First-principles data

Formula, Space group, System, Theory, Remark, Result, experiment
monoclinic zirconium oxide, No. 14, ε_biax = -1.5% in the (001) plane, DFT (PBEsol), doubtful, orientationally averaged effective hole mass (harmonic average) 3.180 mₑ, -
C14 TiCr2, -, -, WC, -, density of electronic states g(E) within roughly 0.4 eV on either side of the Fermi level 0.762 states/eV per atom, -
tetragonal WGeV, No. 107, -, SevenNet-l3i5 (machine-learned potential), -, Voigt–Reuss–Hill shear modulus 43.16 GPa; VRH Young's modulus 119.5 GPa; C11 258.0 GPa; C12 205.0 GPa; C13 148.9 GPa; C33 158.9 GPa, -
Ga4Se3S, P3m1, "+2% biaxial strain in the (0001) plane, other dimensions held", PBE+D3(BJ), -, effective mass of electrons 0.12 mₑ, -
tetragonal Bi2OTe2, No. 129, -, DFT (PBE), -, ΔEf -0.48 eV atom⁻¹, -
rhombohedral ordered Mg0.4Zn0.6O, No. 160, -, MACE-MPA-0 (machine-learned potential), -, bulk elastic modulus 125 GPa, -
gamma'-MoC, P63/mmc, -, r2SCAN meta-GGA, -, mass per unit volume 8.605 g/cc; mean NN distance 2.193 Å; lattice constant a 2.913 Å; cell parameter along the c axis 11.34 Å; average of the 6 shortest interatomic distances from the C site 2.200 Å, "a = 2.932, c = 10.97 Å (γ', TiAs type, 298 K); MoC (hexagonal): density = 9150 kg/m³"
trigonal Mg3CdZn2Te6, No. 156, -, r2SCAN meta-GGA, -, effective mass of electrons 0.15 mₑ, -
rhombohedral FeAlO3, No. 155, -, r2SCAN meta-GGA, not the ground state; doubtful: it includes the strain energy of another functional's geometry, ΔEf -2.41 eV atom⁻¹, -
cubic PbSrHf2O6, No. 225, -, DFT (PBEsol), -, Voigt–Reuss–Hill shear modulus 102.0 GPa; VRH Young's modulus 257.8 GPa; C11 368.2 GPa; C12 88.91 GPa; C44 82.45 GPa, -
Sr2TiRuO6, I4/m, -1.5% uniaxial strain along [001], DFT (PBEsol), -, mean lateral strain ε_lat 0.438 %, -
GaAlO3, Pmn21, +1% biaxial strain in the (001) plane, DFT (PBEsol), -, lattice constant a 3.091 Å; unit-cell edge length b 4.736 Å; cell parameter along the c axis 9.868 Å; mass per unit volume 3.327 g/cc; mean NN distance 1.745 Å; shortest Al–X distance (X in the first shell) 1.682 Å, -
monoclinic LiAgF4, No. 14, "+4.5% strain along [100], no Poisson relaxation", PBE+D3(BJ), doubtful, orientationally averaged effective hole mass (harmonic average) 6.945 mₑ, -
Ga3B3N5As, Cm, -, MACE-MPA-0 (machine-learned potential), -, lowest zone-center optical phonon frequency (negative if imaginary) 79.97 cm⁻¹, -
trigonal ordered SnS0.5Se1.5, No. 164, P-3m1 atomic arrangement with 25% mixed pairs, r2SCAN meta-GGA, -, calculated VBM–CBM gap 0.87 eV, -
rhombohedral Fe6CuSn4, No. 166, -, DFT (PBEsol), -, V/N 14.9 Å³ per atom, -
cubic cesium hexaiodostannate(IV), No. 225, uniaxial [001] strain of -1%, PBE+D3(BJ), -, E_strained − E_unstrained 0.079 meV per atom; uniaxial stress σ (positive in tension) -0.070 GPa, -
tetragonal PbSi4Ge5, No. 119, -, DFT (PBE), doubtful: it includes the strain energy of another functional's geometry, ΔEf 0.13 eV atom⁻¹, -
Ge7C, R3, -, DFT-LDA, -, bulk elastic modulus 79 GPa, -
orthorhombic MnFeB2, No. 26, -, WC, -, net spin moment 0.77 μ_B/atom, "MnFeB2 (alloy, Pnma): saturation moment per atom = 0.6816 μB (magnetometry)"
zinc-blende gallium(III) arsenide, -, -, r2SCAN meta-GGA, -, V/N 22.7 Å³ per atom, volume = 22.59 Å³/atom (diffraction)
TiAlN2, Pmmn, -, DFT (PBEsol), -, V/N 8.8 Å³ per atom, -
orthorhombic FeCo3PtNi3, No. 25, uniaxial [010] strain of -2.4%, EAM (force field), -, E_strained − E_unstrained 5.322 meV per atom; uniaxial stress σ (positive in tension) -6.253 GPa, -
tetragonal ordered In0.5Sc0.5N, No. 122, -, DFT (PBE), -, calculated VBM–CBM gap 1.91 eV, -
tetragonal KBiHf2O6, No. 123, -, SevenNet-0 (machine-learned potential), -, Voigt–Reuss–Hill shear modulus 78.17 GPa; VRH Young's modulus 202.6 GPa; C11 291.2 GPa; C12 87.75 GPa; C13 102.7 GPa; C33 324.3 GPa, -
rhombohedral AlB2N3, No. 155, at 0.5 gigapascals, r²SCAN+rVV10, -, effective mass of electrons 0.66 mₑ, -
CrB-type CuZr, -, -, r2SCAN meta-GGA, doubtful, average Fermi velocity 2.589 10⁵ m/s, -
ferroelectric sodium nitrite, -, -, DFT (PBEsol), -, lattice constant a 3.571 Å; unit-cell edge length b 5.420 Å; cell parameter along the c axis 5.527 Å; mass per unit volume 2.142 g/cc; mean NN distance 1.566 Å; shortest N–X distance (X in the first shell) 1.262 Å, "a = 3.642, b = 5.375, c = 5.653 Å (diffraction, on the paper's own axes), density = 2.168 g/cm³ (body-centered orthorhombic)"
tetragonal PtZnO2, No. 129, ε_biax = -0.75% in the (001) plane, rev-vdW-DF2, -, calculated VBM–CBM gap 0.86 eV, -
rhombohedral CaV2B2O7, No. 167, -, PBE+U, -, net spin moment 0.00 μ_B/atom, -
PdAuSn8, C222, -0.75% biaxial strain in the (001) plane, PET-OMat-S (machine-learned potential), -, V/N 25.5 Å³ per atom, -
Ge, I4/mmm, -, Tersoff (force field), -, V/N 24.2 Å³ per atom, "Ge (Fd-3m): volume = 22.64 Å³/atom (298 K, diffraction)"